Computed values

crystal	symmetry	experiment	theory	remark	result
Cr4AgZnSe8	F-43m	-	PET-OMat-S (machine-learned potential)	-	polycrystalline shear modulus in the Voigt-Reuss-Hill approximation 25.28 GPa; Young's modulus (Voigt–Reuss–Hill average) 67.55 GPa; stiffness matrix element C11 97.58 GPa; stiffness matrix element C12 54.34 GPa; stiffness matrix element C44 28.06 GPa; highest Γ-point phonon frequency of the simulation cell 283.2 cm-1
InAl₃P₂Sb₂	Cmm2	-	MACE-MPA-0 (machine-learned potential)	-	polycrystalline shear modulus in the Voigt-Reuss-Hill approximation 29.72 GPa; Young's modulus (Voigt–Reuss–Hill average) 77.39 GPa; VRH Poisson's ratio 0.302; H_V (empirical estimate) 4.488 GPa
AgCd₂GaTe₄	Pm	-	DFT (r2SCAN)	-	polycrystalline shear modulus in the Voigt-Reuss-Hill approximation 12.94 GPa; Young's modulus (Voigt–Reuss–Hill average) 35.08 GPa; VRH Poisson's ratio 0.356; isotropic aggregate V_P 3.179 km/s; transverse acoustic velocity v_T in polycrystalline form 1.504 km/s; Debye temperature Θ_D from the average sound velocity 156.9 K
Co₃PdNi	Cmcm	-	EAM (force field)	-	polycrystalline shear modulus in the Voigt-Reuss-Hill approximation 54.45 GPa; Young's modulus (Voigt–Reuss–Hill average) 147.6 GPa; VRH Poisson's ratio 0.355; isotropic aggregate V_P 5.056 km/s; transverse acoustic velocity v_T in polycrystalline form 2.397 km/s; Debye temperature Θ_D from the average sound velocity 350.9 K
Pt₄Pd₄Bi	I4/mmm	-	PET-MAD-S 1.6 (machine-learned potential)	-	polycrystalline shear modulus in the Voigt-Reuss-Hill approximation 40.98 GPa; Young's modulus (Voigt–Reuss–Hill average) 114.0 GPa; stiffness matrix element C11 240.2 GPa; stiffness matrix element C12 130.6 GPa; stiffness matrix element C13 151.9 GPa; stiffness matrix element C33 210.0 GPa
KNaTeBr6	P312	-	DFT-PBEsol	-	polycrystalline shear modulus in the Voigt-Reuss-Hill approximation 3.23 GPa; Young's modulus (Voigt–Reuss–Hill average) 8.70 GPa; stiffness matrix element C11 17.00 GPa; stiffness matrix element C12 10.60 GPa; stiffness matrix element C13 6.74 GPa
Mg₃Ir₂Ag	P4/mmm	-	PET-OMat-S (machine-learned potential)	-	polycrystalline shear modulus in the Voigt-Reuss-Hill approximation 54.09 GPa; Young's modulus (Voigt–Reuss–Hill average) 137.8 GPa; stiffness matrix element C11 155.4 GPa; stiffness matrix element C12 82.72 GPa; stiffness matrix element C13 76.85 GPa; stiffness matrix element C33 135.4 GPa
MgHgGePbP₄	I4̄	-	DFT-PBEsol	-	polycrystalline shear modulus in the Voigt-Reuss-Hill approximation 27.68 GPa; Young's modulus (Voigt–Reuss–Hill average) 72.43 GPa; stiffness matrix element C11 90.82 GPa; stiffness matrix element C12 52.30 GPa; stiffness matrix element C13 50.93 GPa; stiffness matrix element C33 78.73 GPa
V₂Pd₃	I4/mmm	-	MACE-MPA-0 (machine-learned potential)	-	polycrystalline shear modulus in the Voigt-Reuss-Hill approximation 65.67 GPa; Young's modulus (Voigt–Reuss–Hill average) 173.1 GPa; stiffness matrix element C11 270.5 GPa; stiffness matrix element C12 69.56 GPa; stiffness matrix element C13 121.5 GPa; stiffness matrix element C33 265.7 GPa
Ba₁₂Al₂Zn	I4/m	-	PET-OMAD-S (machine-learned potential)	-	polycrystalline shear modulus in the Voigt-Reuss-Hill approximation 7.21 GPa; Young's modulus (Voigt–Reuss–Hill average) 17.23 GPa; stiffness matrix element C11 14.69 GPa; stiffness matrix element C12 6.41 GPa; stiffness matrix element C13 4.73 GPa; stiffness matrix element C33 25.42 GPa
Fe2Co3Ir7	Cmmm	-	PET-OMat-S (machine-learned potential)	-	polycrystalline shear modulus in the Voigt-Reuss-Hill approximation 139.8 GPa; Young's modulus (Voigt–Reuss–Hill average) 342.7 GPa; highest Γ-point phonon frequency of the simulation cell 231.3 cm-1; mixing enthalpy with respect to Cmmm Fe₅Ir₇ and Cmmm Co₅Ir₇ -13.35 meV atom⁻¹; VRH Poisson's ratio 0.226; isotropic aggregate V_P 4.799 km/s
Ba2SrMg	P4/mmm	-	SevenNet-0 (machine-learned potential)	-	polycrystalline shear modulus in the Voigt-Reuss-Hill approximation 6.09 GPa; Young's modulus (Voigt–Reuss–Hill average) 15.93 GPa; stiffness matrix element C11 22.87 GPa; stiffness matrix element C12 7.47 GPa; stiffness matrix element C13 11.19 GPa; stiffness matrix element C33 19.32 GPa
InSe (indium(II) selenide)	C2/m	-	PET-MAD-S 1.6+D3(BJ) (machine-learned potential)	-	polycrystalline shear modulus in the Voigt-Reuss-Hill approximation 14.44 GPa; Young's modulus (Voigt–Reuss–Hill average) 36.99 GPa; VRH Poisson's ratio 0.281
BaSnNb₂O₈	C2/m	-	MACE-MPA-0 (machine-learned potential)	-	polycrystalline shear modulus in the Voigt-Reuss-Hill approximation 25.12 GPa; Young's modulus (Voigt–Reuss–Hill average) 64.07 GPa; VRH Poisson's ratio 0.275; isotropic aggregate V_P 4.313 km/s; transverse acoustic velocity v_T in polycrystalline form 2.403 km/s; Debye temperature Θ_D from the average sound velocity 303.3 K
FePt3Ni4	Immm	-	SevenNet-0 (machine-learned potential)	-	polycrystalline shear modulus in the Voigt-Reuss-Hill approximation 64.46 GPa; Young's modulus (Voigt–Reuss–Hill average) 175.5 GPa; VRH Poisson's ratio 0.361; isotropic aggregate V_P 4.585 km/s; transverse acoustic velocity v_T in polycrystalline form 2.138 km/s; Debye temperature Θ_D from the average sound velocity 305.7 K
Hf₃Zr₃TiN₇	I4mm	-	SevenNet-l3i5 (machine-learned potential)	-	polycrystalline shear modulus in the Voigt-Reuss-Hill approximation 122.0 GPa; Young's modulus (Voigt–Reuss–Hill average) 315.4 GPa; stiffness matrix element C11 409.2 GPa; stiffness matrix element C12 214.8 GPa; stiffness matrix element C13 139.5 GPa; stiffness matrix element C33 471.8 GPa
CuGaSi₂O₆	R3	-	MACE-MPA-0 (machine-learned potential)	-	polycrystalline shear modulus in the Voigt-Reuss-Hill approximation 47.17 GPa; Young's modulus (Voigt–Reuss–Hill average) 130.4 GPa; stiffness matrix element C11 380.9 GPa; stiffness matrix element C12 158.6 GPa; stiffness matrix element C13 95.80 GPa; stiffness matrix element C33 252.1 GPa
ZnIn2SnN4	Pmm2	-	GAM	-	polycrystalline shear modulus in the Voigt-Reuss-Hill approximation 58.63 GPa; Young's modulus (Voigt–Reuss–Hill average) 149.1 GPa; highest Γ-point phonon frequency of the simulation cell 593.7 cm-1; VRH Poisson's ratio 0.271; isotropic aggregate V_P 5.458 km/s; transverse acoustic velocity v_T in polycrystalline form 3.059 km/s
SnSi₆C₇	R3	-	PET-OMat-S (machine-learned potential)	-	polycrystalline shear modulus in the Voigt-Reuss-Hill approximation 161.5 GPa; Young's modulus (Voigt–Reuss–Hill average) 378.2 GPa; stiffness matrix element C11 432.2 GPa; stiffness matrix element C12 85.13 GPa; stiffness matrix element C13 54.34 GPa; stiffness matrix element C33 471.7 GPa
Cu4Mg2SiGeSe4S4	Amm2	-	PET-OMAD-S+D3(BJ) (machine-learned potential)	-	polycrystalline shear modulus in the Voigt-Reuss-Hill approximation 23.43 GPa; Young's modulus (Voigt–Reuss–Hill average) 63.79 GPa; highest Γ-point phonon frequency of the simulation cell 477.2 cm-1; mixing enthalpy with respect to Amm2 Cu₄Mg₂SiGeS₈ and Amm2 Cu₄Mg₂SiGeSe₈ 3.704 meV atom⁻¹; VRH Poisson's ratio 0.361; isotropic aggregate V_P 4.888 km/s
CaPd₄In₂Sn	R3̄m	-	PET-OMat-S (machine-learned potential)	-	polycrystalline shear modulus in the Voigt-Reuss-Hill approximation 22.48 GPa; Young's modulus (Voigt–Reuss–Hill average) 62.17 GPa; stiffness matrix element C11 135.0 GPa; stiffness matrix element C12 74.03 GPa; stiffness matrix element C13 65.32 GPa; stiffness matrix element C33 120.1 GPa
cubic inverse perovskite Ca₃SiO	-	-	DFT (r2SCAN)	-	polycrystalline shear modulus in the Voigt-Reuss-Hill approximation 55.92 GPa; Young's modulus (Voigt–Reuss–Hill average) 130.9 GPa; stiffness matrix element C11 143.9 GPa; stiffness matrix element C12 27.33 GPa; stiffness matrix element C44 54.40 GPa; VRH Poisson's ratio 0.170
LiB₆C	Amm2	-	DFT-PBEsol	-	polycrystalline shear modulus in the Voigt-Reuss-Hill approximation 184.7 GPa; Young's modulus (Voigt–Reuss–Hill average) 424.5 GPa; VRH Poisson's ratio 0.149; isotropic aggregate V_P 13.80 km/s; transverse acoustic velocity v_T in polycrystalline form 8.860 km/s; Debye temperature Θ_D from the average sound velocity 1487 K
KBaMo₆Te₆	P6̄	-	DFT-PBEsol	-	polycrystalline shear modulus in the Voigt-Reuss-Hill approximation 27.35 GPa; Young's modulus (Voigt–Reuss–Hill average) 67.97 GPa; highest Γ-point phonon frequency of the simulation cell 268.0 cm-1; mixing enthalpy with respect to P63/m BaMo₃Te₃ and P63/m KMo₃Te₃ -4.822 meV atom⁻¹; VRH Poisson's ratio 0.242; isotropic aggregate V_P 3.367 km/s
Cd5ZnS4TeSe	Pm	-	Stillinger-Weber (force field)	-	polycrystalline shear modulus in the Voigt-Reuss-Hill approximation 35.19 GPa; Young's modulus (Voigt–Reuss–Hill average) 88.52 GPa; highest Γ-point phonon frequency of the simulation cell 417.7 cm-1; mixing enthalpy with respect to Pmm2 Cd₅ZnS₄Se₂ and Pmm2 Cd₅ZnS₄Te₂ 1.712 meV atom⁻¹; VRH Poisson's ratio 0.258; isotropic aggregate V_P 4.571 km/s
Sc₆Ru₅	Immm	-	MACE-MPA-0 (machine-learned potential)	-	polycrystalline shear modulus in the Voigt-Reuss-Hill approximation 42.07 GPa; Young's modulus (Voigt–Reuss–Hill average) 112.6 GPa; highest Γ-point phonon frequency of the simulation cell 243.9 cm-1; VRH Poisson's ratio 0.338; isotropic aggregate V_P 5.134 km/s; transverse acoustic velocity v_T in polycrystalline form 2.540 km/s
Ba₂Ca₃Ag₂	C2/m	-	PET-MAD-S 1.6 (machine-learned potential)	doubtful: it relaxed to a cell whose proportions differ from the given one's by over 8%	polycrystalline shear modulus in the Voigt-Reuss-Hill approximation 8.95 GPa; Young's modulus (Voigt–Reuss–Hill average) 23.62 GPa; VRH Poisson's ratio 0.320; isotropic aggregate V_P 2.971 km/s; transverse acoustic velocity v_T in polycrystalline form 1.528 km/s; Debye temperature Θ_D from the average sound velocity 151.8 K
Gd2S3-type Y2O3	Pnma	Y2O3 (Ia-3): shear modulus 65.9 GPa (ceramic, dynamic elastic sphere resonance), Young's modulus 170 GPa (ceramic), Poisson's ratio 0.3, longitudinal speed of sound 6.876 km/s (polycrystal, 99.99% dense, ultrasonic pulse-echo), transverse speed of sound 3.67 km/s (polycrystal, 99.99% dense, ultrasonic pulse-echo), Debye temperature 451 K	DFT (r2SCAN)	-	polycrystalline shear modulus in the Voigt-Reuss-Hill approximation 74.57 GPa; Young's modulus (Voigt–Reuss–Hill average) 193.0 GPa; VRH Poisson's ratio 0.294; isotropic aggregate V_P 6.602 km/s; transverse acoustic velocity v_T in polycrystalline form 3.567 km/s; Debye temperature Θ_D from the average sound velocity 506.8 K
CaMnRuSi2	I-4m2	-	PET-OMat-S (machine-learned potential)	-	polycrystalline shear modulus in the Voigt-Reuss-Hill approximation 60.46 GPa; Young's modulus (Voigt–Reuss–Hill average) 152.1 GPa; stiffness matrix element C11 172.8 GPa; stiffness matrix element C12 60.57 GPa; stiffness matrix element C13 78.55 GPa; stiffness matrix element C33 160.1 GPa
Hf₃Ir₃GaGe₂	P6̄2m	-	PET-OMAD-S (machine-learned potential)	-	polycrystalline shear modulus in the Voigt-Reuss-Hill approximation 84.57 GPa; Young's modulus (Voigt–Reuss–Hill average) 221.3 GPa; stiffness matrix element C11 322.1 GPa; stiffness matrix element C12 132.8 GPa; stiffness matrix element C13 142.6 GPa; stiffness matrix element C33 257.9 GPa
BaLaCuS3	P21/m	-	DFT-PBEsol	-	polycrystalline shear modulus in the Voigt-Reuss-Hill approximation 28.99 GPa; Young's modulus (Voigt–Reuss–Hill average) 74.20 GPa; VRH Poisson's ratio 0.280; isotropic aggregate V_P 4.459 km/s; transverse acoustic velocity v_T in polycrystalline form 2.466 km/s
KLi₂AcBi₂	P3̄m1	-	PET-OMat-S (machine-learned potential)	-	polycrystalline shear modulus in the Voigt-Reuss-Hill approximation 16.78 GPa; Young's modulus (Voigt–Reuss–Hill average) 39.13 GPa; stiffness matrix element C11 56.05 GPa; stiffness matrix element C12 5.37 GPa; stiffness matrix element C13 10.16 GPa; stiffness matrix element C33 23.46 GPa